DFT results

Crystal, Space group, Case, Theory, Remark, Result, measured
SnGeSi2O8, "C2, monoclinic", "neutral O interstitial, calculated in a cell of 24 atoms", PBE, -, calculated maximum bandgap in the neighbourhood of the Fermi energy 2.491 eV; calculated highest occupied to lowest unoccupied eigenvalue gap 2.491 eV, -
Cd3ZnS4, P-42m, "neutral S vacancy, under -0.5% of biaxial strain in the (001) plane, 32-atom cell", PBEsol, -, calculated maximum bandgap in the neighbourhood of the Fermi energy 1.876 eV; calculated highest occupied to lowest unoccupied eigenvalue gap 1.876 eV, -
3C-aluminum nitride, -, "Cd substituting for Al, substituted fraction x = 1/27", PBE+D3, -, calculated maximum bandgap in the neighbourhood of the Fermi energy 2.796 eV; calculated highest occupied to lowest unoccupied eigenvalue gap 0.000 eV, "undoped AlN (zincblende, F-43m): band gap 5.34 eV"
GeSiO4, I-4, -, HSE06@PBE, -, calculated maximum bandgap in the neighbourhood of the Fermi energy 6.521 eV; calculated highest occupied to lowest unoccupied eigenvalue gap 6.521 eV, -
wurtzite aluminium phosphide, "P63mc, hexagonal", "neutral H interstitial defect, calculated in a cell of 36 atoms", PBEsol, -, calculated maximum bandgap in the neighbourhood of the Fermi energy 1.391 eV; calculated highest occupied to lowest unoccupied eigenvalue gap 0.000 eV, undoped AlP (phase not stated): band gap 2.45 eV (approximate)
MgCdZnO3, P3m1, "neutral Cd vacancy (site 1 of 2), 36-atom cell", r2SCAN+D3(BJ), -, calculated maximum bandgap in the neighbourhood of the Fermi energy 0.577 eV; calculated highest occupied to lowest unoccupied eigenvalue gap 0.000 eV, -
TlGaTe2, I4/mcm, "Ge substituting for Ga, 1 in 8", r2SCAN, -, calculated maximum bandgap in the neighbourhood of the Fermi energy 0.277 eV; calculated highest occupied to lowest unoccupied eigenvalue gap 0.000 eV, undoped TlGaTe2 (I4/mcm): band gap 1.2 eV (indirect)
MgZn2O3, P3m1, "Li substituting for Mg (site 1 of 2), 1 in 6", PBE0, -, calculated maximum bandgap in the neighbourhood of the Fermi energy 3.086 eV; calculated highest occupied to lowest unoccupied eigenvalue gap 0.000 eV, "MgZn2O3 (alloy, P63mc): band gap 3.99 eV (film, optical transmission)"
rutile SnO2, P42/mnm, -, HSE06, -, calculated maximum bandgap in the neighbourhood of the Fermi energy 2.834 eV; calculated highest occupied to lowest unoccupied eigenvalue gap 2.834 eV, band gap 3.6 eV (bulk)
Ta2Mg4Se9, "P-3c1, trigonal", "neutral Mg vacancy defect (site 1 of 2), calculated in a cell of 30 atoms", PBEsol, "doubtful: the moment doesn't fit the electron count, so bands are partly filled on this k-mesh", calculated maximum bandgap in the neighbourhood of the Fermi energy 0.510 eV; calculated highest occupied to lowest unoccupied eigenvalue gap 0.000 eV, -
InZnGaO4, "R3m, rhombohedral", "P substituting for O (next to 1 Ga and 3 In), substituted fraction x = 1/16", r2SCAN, -, calculated maximum bandgap in the neighbourhood of the Fermi energy 0.458 eV; calculated highest occupied to lowest unoccupied eigenvalue gap 0.000 eV, "undoped InZnGaO4 (R-3m): band gap 3.27 eV (powder, optical gap)"
InSc2YN4, "I-4m2, tetragonal", "Se substituting for N (next to 1 In, 3 Sc and 2 Y), substituted fraction x = 1/16", r2SCAN, -, calculated maximum bandgap in the neighbourhood of the Fermi energy 0.992 eV; calculated highest occupied to lowest unoccupied eigenvalue gap 0.000 eV, -
wurtzite gallium(III) nitride, "P63mc, hexagonal", with +0.75% equibiaxial strain applied parallel to (0001), PW91, -, calculated maximum bandgap in the neighbourhood of the Fermi energy 1.741 eV; calculated highest occupied to lowest unoccupied eigenvalue gap 1.741 eV, "unstrained GaN (2H, P63mc): band gap 3.44 eV (direct)"
CaCN2, R-3m, "neutral O interstitial, 32-atom cell", PBE, -, calculated maximum bandgap in the neighbourhood of the Fermi energy 2.723 eV; calculated highest occupied to lowest unoccupied eigenvalue gap 2.723 eV, -
CsAgO, I4/mmm, -, PBE+D3(BJ), -, calculated maximum bandgap in the neighbourhood of the Fermi energy 1.554 eV; calculated highest occupied to lowest unoccupied eigenvalue gap 1.554 eV, -
cubic perovskite potassium manganese trifluoride, -, "Cs substituting for K, substituted fraction x = 1/8", PBEsol, -, calculated maximum bandgap in the neighbourhood of the Fermi energy 2.266 eV; calculated highest occupied to lowest unoccupied eigenvalue gap 2.266 eV, -
GaLu3O6, "R-3, rhombohedral", -, PBE0, -, calculated maximum bandgap in the neighbourhood of the Fermi energy 6.356 eV; calculated highest occupied to lowest unoccupied eigenvalue gap 6.356 eV, -
Ge5Si7, P3m1, -, PBEsol, -, calculated maximum bandgap in the neighbourhood of the Fermi energy 0.249 eV; calculated highest occupied to lowest unoccupied eigenvalue gap 0.249 eV, -
Zn2Mg2S3Te, "Amm2, orthorhombic", "Al substituting for Zn, substituted fraction x = 1/8", PBE+D3, -, calculated maximum bandgap in the neighbourhood of the Fermi energy 0.930 eV; calculated highest occupied to lowest unoccupied eigenvalue gap 0.000 eV, -
BiSbTe3, -, "neutral Sb vacancy defect in a sheet, calculated in a cell of 20 atoms", SCAN, "doubtful: the moment doesn't fit the electron count, so bands are partly filled on this k-mesh", calculated maximum bandgap in the neighbourhood of the Fermi energy 0.928 eV; calculated highest occupied to lowest unoccupied eigenvalue gap 0.000 eV, -
ordered W0.5Mo0.5O3, "P4mm, tetragonal", -, SCAN, -, calculated maximum bandgap in the neighbourhood of the Fermi energy 0.466 eV; calculated highest occupied to lowest unoccupied eigenvalue gap 0.466 eV, -
orthorhombic perovskite BTO, -, "Zr substituting for Ti, (001)-oriented, in-plane biaxial strain of +0.5%, 1 of 6 sites doped", HSEsol, -, calculated maximum bandgap in the neighbourhood of the Fermi energy 3.833 eV; calculated highest occupied to lowest unoccupied eigenvalue gap 3.833 eV, BaTiO3 (P4mm): band gap 3.3 eV (n-type)
magnesium tantalate, "Pmn21, orthorhombic", -, PBE, -, calculated maximum bandgap in the neighbourhood of the Fermi energy 3.181 eV; calculated highest occupied to lowest unoccupied eigenvalue gap 3.181 eV, "MgTa2O6 (P42/mnm): optical gap 4.28 eV (at an unstated temperature, from the absorption edge in transmission, on a single crystal)"
ordered Ge0.125Si0.875, "R3m, rhombohedral", -, LAK, -, calculated maximum bandgap in the neighbourhood of the Fermi energy 1.104 eV; calculated highest occupied to lowest unoccupied eigenvalue gap 1.104 eV, -
ordered AlSe0.75S0.25, "P3m1, trigonal", "neutral Al vacancy defect (site 2 of 4), calculated in a cell of 32 atoms", vdW-DF-cx, "doubtful: the moment doesn't fit the electron count, so bands are partly filled on this k-mesh", calculated maximum bandgap in the neighbourhood of the Fermi energy 0.693 eV; calculated highest occupied to lowest unoccupied eigenvalue gap 0.000 eV, -
ordered GeTe0.75Se0.25, -, sheet, HSEsol, -, calculated maximum bandgap in the neighbourhood of the Fermi energy 1.295 eV; calculated highest occupied to lowest unoccupied eigenvalue gap 1.295 eV, -
cubic lanthana, "Ia-3, cubic", "Y substituting for La (site 2 of 2), substituted fraction x = 1/16", AM05, -, calculated maximum bandgap in the neighbourhood of the Fermi energy 3.555 eV; calculated highest occupied to lowest unoccupied eigenvalue gap 3.555 eV, "La2O3 (C-form, Ia-3): optical gap 5.6 eV (film, onset of strong absorption, UV absorption edge)"
ordered In0.75Ga0.25N, "P3m1, trigonal", -, HSEsol, -, calculated maximum bandgap in the neighbourhood of the Fermi energy 0.971 eV; calculated highest occupied to lowest unoccupied eigenvalue gap 0.971 eV, -
rock-salt SrS, Fm-3m, -, vdW-DF-C09, -, calculated maximum bandgap in the neighbourhood of the Fermi energy 2.483 eV; calculated highest occupied to lowest unoccupied eigenvalue gap 2.483 eV, "band gap 4.3 eV (rock salt, indirect)"
rutile GeO2, P42/mnm, "neutral Ge vacancy, 24-atom cell", RPBE, -, calculated maximum bandgap in the neighbourhood of the Fermi energy 1.698 eV; calculated highest occupied to lowest unoccupied eigenvalue gap 0.000 eV, "undoped GeO2 (rutile, P42/mnm): band gap 4.68 eV"
Zn2GeSiN4, Pc, "neutral Si-on-Ge antisite, 32-atom cell", HSE06@PBE, -, calculated maximum bandgap in the neighbourhood of the Fermi energy 4.019 eV; calculated highest occupied to lowest unoccupied eigenvalue gap 4.019 eV, -
TiPbBa2O6, "Cm, monoclinic", "neutral O interstitial, calculated in a cell of 30 atoms", HSE06, doubtful, calculated maximum bandgap in the neighbourhood of the Fermi energy 1.459 eV, -